formula & space group & system & functional & remark & result & measured \\
\hline
TiZr$_{2}$S$_{3}$Se$_{3}$ & P3m1, no. 156 & - & rVV10 & without LO-TO splitting & top optical phonon 321 cm⁻¹ & - \\
Rb$_{2}$KAt$_{3}$ & P$\bar{3}$m1, no. 164 & - & LDA & without LO-TO splitting & top optical phonon 123 cm⁻¹ & - \\
hexagonal diamond elemental tin & P6$_{3}$/mmc, no. 194 & - & PBEsol & - & volume 35 Å³ per atom & Sn (I41/amd): volume 27.06 Å³/atom (298 K, diffraction) \\
Li$_{2}$AlBS$_{4}$ & I$\bar{4}$, no. 82 & - & PBEsol & - & lowest optical phonon at the zone centre (negative if imaginary) 133.2 cm⁻¹; mean electronic relative permittivity 4.918; long-wavelength refractive index (mean over directions) 2.217; birefringence (extraordinary less ordinary index) 0.042 & - \\
BaPt$_{2}$BAs & I4mm, no. 107 & - & HSE06 & without LO-TO splitting & top optical phonon 398 cm⁻¹ & - \\
CaSn$_{3}$O$_{4}$ & P$\bar{6}$2c, no. 190 & - & PBEsol & - & lowest optical phonon at the zone centre (negative if imaginary) -185.4 cm⁻¹; mean electronic relative permittivity 7.285; long-wavelength refractive index (mean over directions) 2.699 & - \\
C$_{4}$O$_{6}$ & P2$_{1}$/c, no. 14 & - & HSE06+D3(BJ) & without LO-TO splitting & top optical phonon 1965 cm⁻¹ & - \\
H$_{4}$NF-I & - & under an applied pressure of 3 GPa & PBEsol & - & volume 9 Å³ per atom & H4NF (P63mc) at ambient pressure: volume 10.17 Å³/atom (diffraction) \\
CaScSb & I4/mmm, no. 139 & - & PBEsol & - & bulk modulus 53 GPa & - \\
WPt2 & Immm & -0.75% uniaxial strain along [100] & HSE06 & - & density of states within about 0.2 eV of the Fermi level 0.433 states/eV per atom; mean Fermi velocity 6.895 10⁵ m/s & - \\
Ga$_{2}$AlN$_{3}$ & P3m1, no. 156 & - & PBEsol & - & volume 11 Å³ per atom & - \\
Na$_{2}$InGaSe$_{4}$ & I$\bar{4}$, no. 82 & - & AM05+SOC & doubtful: it includes the strain energy of another functional's geometry & energy of mixing from NaGaSe2 and NaInSe2 in the I-42d structure 1.513 meV/atom & - \\
SrZn2F6 & C2/m & - & SevenNet-l3i5+D3(BJ) (machine-learned potential) & without LO-TO splitting & top optical phonon 458 cm⁻¹ & - \\
TiNiCuAl & F$\bar{4}$3m, no. 216 & under an applied pressure of 4 GPa & PBEsol & - & volume 12 Å³ per atom & - \\
Rb$_{2}$HI & P4/mmm, no. 123 & - & PBEsol & - & bulk modulus 11 GPa & - \\
Mn$_{2}$Hg$_{2}$SeTe$_{3}$ & P3m1, no. 156 & - & PBEsol & not the ground state & lowest optical phonon at the zone centre (negative if imaginary) 20.24 cm⁻¹ & - \\